Simulation summary

HgRb2O2 (I4/mmm)
functional: GLLB-SC
remark: doubtful
reciprocal of the direction-averaged inverse hole effective mass: 2.720 mₑ

MgAgAs-type SnAuSc
functional: DFT (LDA)
volume per atom: 21.5 Å^3/atom
measured: volume 22.04 Å³/atom (diffraction)

layered CoLiO2
functional: DFT (PBEsol)
incompressibility: 161 GPa
measured: bulk modulus 149.2 GPa

ordered Mg0.5Zn0.5Te (P-4m2), -4.5% (001) biaxial strain, out-of-plane dimension fixed
functional: hybrid DFT (HSE06)
theoretical band gap E_g: 2.82 eV

Nb2VN3 (P-6m2)
functional: DFT (PBEsol)
electronic density of states near the Fermi level (within about 0.2 eV): 0.146 states/eV per atom
isotropically averaged Drude plasma energy: 1.679 eV
intraband plasma energy for polarisation parallel to the basal plane: 1.858 eV
Drude plasma energy ħω_p along the c axis: 1.247 eV
direction-averaged ρλ: 50.70 10⁻¹⁶ Ω m²
product of resistivity and electron mean free path in the ab plane: 41.18 10⁻¹⁶ Ω m²

K3BrO (Pm-3m)
functional: DFT (LDA)
electron effective mass m*: 0.32 mₑ

AgCuBr2 (P4/mmm)
functional: GFN1-xTB (tight binding)
remark: doubtful: the cell and its end members may not have kept one structure
mixing energy relative to AgBr and CuBr in the Fm-3m structure: 43.54 meV per atom

rock-salt SrTe (Fm-3m), +2.4% biaxial strain in the (110) plane
functional: GW (G₀W₀@PBE)
theoretical direct gap E_g,dir: 3.447 eV
measured: unstrained SrTe (Fm-3m): smallest direct gap 3.6 eV (optical spectroscopy)